Calculated properties

Ga<sub>3</sub>AlP<sub>2</sub>As<sub>2</sub> [Amm2], +2.4% [010] uniaxial strain, lateral dimensions fixed | HSE06@PBE | calculated band gap: 1.55 eV
CdZn<sub>3</sub>S<sub>4</sub> [P3m1] | HSE06@PBE | calculated band gap: 2.69 eV [expt.: Cd0.25Zn0.75S (alloy, P63mc): band gap = 3.2 eV (film, optical absorption)]
YScIn<sub>2</sub>N<sub>4</sub> [R-3m], -4.5% [11-20] uniaxial strain, lateral dimensions fixed | PBEsol0 | calculated band gap: 3.27 eV
Na<sub>2</sub>CdSi [F-43m] | DFT (PBEsol) | calculated band gap: 0.00 eV
aluminum phosphide [P6<sub>3</sub>/mmc], at p = 3 GPa | rSCAN | calculated band gap: 0.00 eV [expt.: AlP (cubic, F-43m) at ambient pressure: band gap = 2.4 eV (298 K)]
La<sub>3</sub>Rh<sub>2</sub> [R-3] | DFT-LDA | calculated band gap: 0.00 eV
Cs2TaNbO6 [Pmm2] | HSE06@PBE | calculated band gap: 3.87 eV
indium(III) sulfide [R-3] | HSE03 | calculated band gap: 1.03 eV [expt.: In2S3 (I41/amd): band gap = 2.12 eV (powder, optical characterisation)]
gamma-Ca2SiO4 [Pnma] | DFT (PBEsol) | calculated band gap: 4.27 eV
LaMn<sub>4</sub>Al<sub>8</sub> [I4/mmm] | PW91 | calculated band gap: 0.00 eV
InGa3O6 [R3], +2.4% uniaxial strain along [0001] | HSE06@PBE | calculated band gap: 3.31 eV [expt.: In0.5Ga1.5O3 (alloy, monoclinic beta-Ga2O3 type (dominant), C2/m): band gap = 4.55 eV (film)]
WMo<sub>2</sub>S<sub>6</sub> [P3m1], +2% [11-20] uniaxial strain, lateral dimensions fixed | PBE+D3(BJ) | calculated band gap: 0.75 eV
Ta<sub>2</sub>W<sub>3</sub>Ge<sub>5</sub>Si<sub>5</sub> [Cm] | DFT-LDA | calculated band gap: 0.00 eV
PZO [Amm2], +1.5% [010] uniaxial strain, lateral dimensions fixed | GLLB-SC | calculated band gap: 4.77 eV
HfWO<sub>4</sub> [Pmn2<sub>1</sub>], (001) in-plane biaxial strain of +2.4% | DFT (PBE) | calculated band gap: 0.00 eV
GeSn<sub>3</sub>O<sub>4</sub>, two-dimensional crystal | PBE+D3 | calculated band gap: 2.43 eV
PbAl<sub>2</sub>TiO<sub>6</sub> [P4/mmm] | DFT (PBE) | calculated band gap: 0.53 eV
lead(II) oxide, two-dimensional crystal, at the lattice parameters of SnO | DFT (PBE) | calculated band gap: 2.98 eV
GeSiN<sub>2</sub>O [Cc], (100) in-plane biaxial strain of +1.5% | PBE0@PBE | calculated band gap: 5.76 eV
ScGaAl<sub>2</sub>N<sub>4</sub> [Cm], (010) in-plane biaxial strain of +2.4% | PW91 | calculated band gap: 2.59 eV
ZrTiS<sub>4</sub> [P-3m1], (0001) in-plane biaxial strain of -1.2% | HSE06 hybrid DFT (remark: doubtful: the step to a band edge, which was taken from another method's bands, may not hold here) | calculated band gap: 0.72 eV
manganese orthosilicate [Fd-3m] | rSCAN (remark: not the ground state) | calculated band gap: 0.48 eV
hafnium titanate [P-4m2] | GW (G₀W₀@PBE) | calculated band gap: 3.95 eV [expt.: HfTiO4 (orthorhombic, Pbcn): optical gap = 3.42 eV (film, annealed, indirect allowed transition, XPS Hf:Ti 0.38:0.62, optical absorption)]
ZrSiC<sub>2</sub> [P6<sub>3</sub>mc], (0001) in-plane biaxial strain of -1% | GW (G₀W₀@PBE) | calculated band gap: 1.07 eV
vanadium disulfide [P-3m1], at the lattice parameters of SnS<sub>2</sub> | HSEsol | calculated band gap: 0.00 eV
Y<sub>2</sub>Al<sub>5</sub>BN<sub>8</sub> [P3m1], at p = 9 GPa | HSE06@PBE | calculated band gap: 2.82 eV
BiSbS<sub>3</sub> [Cm] | PBE+D3(BJ) | calculated band gap: 0.60 eV
ScGa<sub>4</sub>Al<sub>3</sub>N<sub>8</sub> [Pm], -3% axial strain in the [100] direction | DFT (PBEsol) | calculated band gap: 2.59 eV
PbGe [P6<sub>3</sub>/mmc], at p = 4.5 GPa | r2SCAN meta-GGA | calculated band gap: 0.00 eV
Ta<sub>3</sub>W<sub>2</sub>N<sub>5</sub> [Amm2] | rSCAN | calculated band gap: 0.00 eV
PbSi<sub>3</sub> [P3m1] | DFT (PBE) | calculated band gap: 0.00 eV
gallium(II) sulfide [R-3m], -3% axial strain in the [1-100] direction | HSE06@PBE | calculated band gap: 2.21 eV [expt.: GaS (3-layer polytype, R-3m): band gap = 2.55 eV (film, room-temperature photoluminescence)]